Calculated properties

Formula; Symmetry; Case; Functional; Remark; Result; measured
SrCaPb2O6; P4/mmm, No. 123; at the lattice parameters of SrCaHf2O6; DFT-LDA; -; calculated band gap Eg 0.00 eV; -
FeSb2; Pnnm, No. 58; -; r2SCAN meta-GGA; doubtful: the gap is so narrow that the bands may be crossed or inverted; calculated band gap Eg 0.11 eV; band gap = 0.03 eV (marcasite, orthorhombic Pnnm, single crystal, four-probe resistivity)
VFeS2F2; Pmm2, No. 25; at 8 GPa; DFT-LDA; -; maximum local spin moment 0.007 μ_B; -
vacancy-ordered double perovskite Rb2SnBr6; -; under biaxial strain of +0.5% in the (110) plane; DFT (PBE); -; "theoretical density 3.814 g/cm3; mean distance to the closest neighbouring atom 2.924 Å; shortest bond length from Br to its first coordination sphere 2.651 Å; first-shell Br bond distance (max.) 2.653 Å; ε⊥ (normal to the (110) plane) -0.346 %"; -
Cu3Ge; Pm-3m, No. 221; -; DFT (PBEsol); -; K0 148 GPa; -
diamond cubic Si; -; -; r2SCAN meta-GGA; -; K0 96 GPa; bulk modulus = 99.2 GPa
Sr2NbTiO6; P4/mmm, No. 123; +2.25% [110]/[001] shear strain; DFT (PBE); -; "density of states within about 0.2 eV of the Fermi energy 0.204 states/eV per atom; E(ε) − E(0) 1.694 meV atom⁻¹; shearing stress (τ) 1.884 GPa"; -
InGaAl2N4; P-6m2, No. 187; at 2 GPa; r2SCAN+D3(BJ)-ATM+SOC; -; hole effective mass mh* harmonically averaged over directions 0.599 m0; -